| Crystal | Space group | System | Method | Volume per atom [Å3/atom] | measured |
|---|---|---|---|---|---|
| 2H-Au | - | [11-20] axis strained uniaxially by -0.5% | DFT-r2SCAN | 17.5 | unstrained Au (P63/mmc): volume 17.77 Å³/atom (diffraction) |
| Mo<sub>3</sub>Co | Cmmm, no. 65 | - | AM05 | 14.0 | - |
| zincblende AlN | - | [001] axis strained uniaxially by +3% | PBEsol+D3(BJ) | 10.5 | unstrained AlN (P63mc): volume 10.43 Å³/atom (diffraction) |
| AlB2P3 | P3m1 | - | DFT-PBEsol | 14.2 | - |